Simulation summary

compound	symmetry	case	lab value	functional	calculated lowest direct bandgap [eV]
Na2TiCl6	Fm-3m, #225	-	-	PBEsol	1.935
Sn3GeSe4	Pm, #6	under biaxial strain of -0.5% in the (001) plane	-	LDA+SOC	0.856
LiI	Fm-3m	-	band gap = 6.4 eV	r2SCAN	5.233
LiBiZr2Se6	Pmm2	at 2 GPa	-	PBE0	2.329
HfSi7C8	P3m1	-	-	GLLB-SC	2.371
cubic BaZrO3	Pm-3m, #221	(110) in-plane biaxial strain of +2%, no out-of-plane cell relaxation	unstrained BaZrO3 (cubic perovskite, Pm-3m): smallest direct gap = 4.89 eV (UV-visible transmittance)	r2SCAN	3.823
InGaPAs	R3m, #160	-	-	r2SCAN	0.302
ZnIn2SiO6	I4/m, #87	-	-	PBE	1.104
Cs2PbCdCl6	P4/mmm, #123	under biaxial strain of +1% in the (001) plane	-	PBE	2.448
KAsO2	Pbcm, #57	(100) in-plane biaxial strain of +2%, no out-of-plane cell relaxation	-	PBE0@PBE	5.992
ZrCl4	P2/c, #13	+1.2% shear deformation between [001] and [010]	-	HSE06	4.877
diopside (CaMgSi2O6)	-	under biaxial strain of -1% in the (001) plane	-	PBEsol	5.299